With PBEsol, we obtain for Al₂Mn₂V₃ (R3̄m) a cell parameter a of 4.148 Å, a unit-cell edge length c of 17.59 Å, a theoretical density of 6.020 g cm⁻³, an average nearest-neighbor distance of 2.379 Å and a smallest interatomic separation of 2.306 Å.

Calculations on the point defect Si_Sn in chalcopyrite zinc tin arsenide (1 in 8) with HSE06 yield a cell parameter a of 5.858 Å, a unit-cell edge length c of 11.66 Å, a mean dopant–neighbour distance over the 4 closest atoms of 2.399 Å and a relative change in volume per atom of -1.975 %.

With HSE06, we obtain for baddeleyite (zirconia) a cell parameter a of 5.150 Å, a unit cell dimension b of 5.199 Å, a unit-cell edge length c of 5.322 Å, a theoretical density of 5.826 g cm⁻³, an average nearest-neighbor distance of 2.081 Å and a lattice angle β of the conventional cell of 99.56 °. In experiments on it, a = 5.148, b = 5.203, c = 5.316 Å (on the paper's own axes) and the density is 5.68 g/cm³ (α).

Calculations on the point defect Al_Pt in Cu3Au-type Pt₃Ti (1 in 24) with r2SCAN yield a cell parameter a of 3.920 Å, a mean dopant–neighbour distance over the 12 closest atoms of 2.762 Å and a relative change in volume per atom of -0.080 %.